Simulation summary

At the HSE06@PBE level, ZnSnO$_3$ (R32) shows a computed smallest direct gap of 2.899 eV. Experimentally, ZnSnO3 (R-3) has a band gap of 3.7 eV (powder, optical absorption).